[PET-MAD-S 1.6 (machine-learned potential)] ordered RbIBr1.5Cl0.5 (space group R3m, rhombohedral): transverse wave speed cT in a polycrystalline solid = 1.017 km s⁻¹, Debye temperature from elastic wave velocities = 101.9 K
[PBEsol] Be2Hg4TeSe5 (space group Cm), -3% biaxial strain in the (001) plane: total energy per atom referenced to zero strain = 15.31 meV/atom, average in-plane stress (tensile positive) = -3.314 GPa
[optB88-vdW] SrPtGa2Si (space group I4mm, tetragonal), on the lattice of SrPtAl2Si: D(E) averaged from about 0.2 eV below to about 0.2 eV above EF = 0.389 states/eV per atom
[optB86b-vdW] MgAgZn2 (space group I4/mmm, tetragonal): average volume per atom = 16 Å³ per atom
[PBEsol] ordered Ba0.25Sr0.25Ca0.5O (space group P4/mmm, tetragonal): mean high-frequency relative permittivity = 4.013, long-wavelength index of refraction (isotropic average) = 2.003, refractive index difference ne − no = 0.001
[TM] Cu3VS4 (space group P-43m): D(E) averaged from about 0.2 eV below to about 0.2 eV above EF = 0.181 states/eV per atom
[r²SCAN] niobium(II) oxide (space group P-6m2, hexagonal): average volume per atom = 11 Å³ per atom [experiment: NbO (Pm-3m): volume = 12.44 Å³/atom (diffraction)]
[HSE06] ScMo5 (space group P4/mmm): average volume per atom = 16 Å³ per atom